{"compound": "Pb3CdS2Se2", "space_group": "R3m", "system": "-3% uniaxial strain along [11-20]", "method": "PET-OMAD-S (machine-learned potential)", "remark": "without LO-TO splitting", "highest zone-center phonon frequency [cm⁻¹]": 223}
{"compound": "Te2Se", "space_group": "R3m, no. 160", "system": "(0001) biaxial strain, ε = +1.2%", "method": "r²SCAN+rVV10", "energy relative to the unstrained cell [meV/atom]": 2.046, "mean in-plane stress, positive in tension [GPa]": 0.895}
{"compound": "MgCN2", "space_group": "R-3m, no. 166", "method": "PET-MAD-S 1.6 (machine-learned potential)", "volume [Å³ per atom]": 7.3}
{"compound": "LaAuZn2Ge", "space_group": "Fmm2, no. 42", "method": "DFT-r2SCAN", "density of states within about 0.4 eV of the Fermi level [states/eV per atom]": 0.366}
{"compound": "NaAsSe2", "space_group": "R-3m, no. 166", "method": "PET-OMat-S (machine-learned potential)", "volume [Å³ per atom]": 23.7, "measured": "NaAsSe2 (Pc): volume 25.47 Å³/atom (100 K, diffraction)"}
{"compound": "Ba2YZrO6", "space_group": "C2/m, no. 12", "system": "(001) biaxial strain, ε = -1.2%", "method": "DFT-HSE06", "volume [Å³ per atom]": 15.6}
{"compound": "ordered TaW0.5Mo0.5N2", "space_group": "Amm2, no. 38", "method": "DFT (LDA)", "calculated band gap [eV]": 0.00}
{"compound": "ordered AlP0.4As0.2Sb0.4", "space_group": "R3m, no. 160", "method": "DFT-r2SCAN", "remark": "without LO-TO splitting", "highest zone-center phonon frequency [cm⁻¹]": 446}
{"compound": "In2Se", "space_group": "P-3m1, no. 164", "system": "(11-20) biaxial strain, ε = -0.5%", "method": "MACE-MPA-0 (machine-learned potential)", "lowest optical phonon at the zone centre (negative if imaginary) [cm⁻¹]": 63.19}
{"compound": "SnPtGe", "space_group": "F-43m, no. 216", "method": "SOGGA", "volume [Å³ per atom]": 20.0}
{"compound": "YCuSi", "space_group": "P-62m, no. 189", "method": "DFT-HSE06", "formation energy [eV per atom]": -0.69}
{"compound": "Ca3Sn2PbSe6", "space_group": "C2/m", "method": "SevenNet-0 (machine-learned potential)", "bulk modulus [GPa]": 46}
{"compound": "GeSi2", "space_group": "P-3m1, no. 164", "system": "(0001) biaxial strain, ε = -3%", "method": "DFT-HSE06", "calculated smallest direct gap [eV]": 2.230}
{"compound": "Ag2CdTiTe4", "space_group": "I-42m, no. 121", "method": "DFT-PBEsol", "shear modulus (Hill average) [GPa]": 8.47, "Young's modulus (Hill average) [GPa]": 23.99, "elastic constant C11 [GPa]": 57.03, "elastic constant C12 [GPa]": 45.14, "elastic constant C13 [GPa]": 42.70}
{"compound": "Ga4NAs3", "space_group": "Cm, no. 8", "method": "vdW-DF-C09", "density of states within about 0.4 eV of the Fermi level [states/eV per atom]": 0.079}
{"compound": "Hf2Ir", "space_group": "I4/mmm, no. 139", "method": "AM05", "volume [Å³ per atom]": 18.2}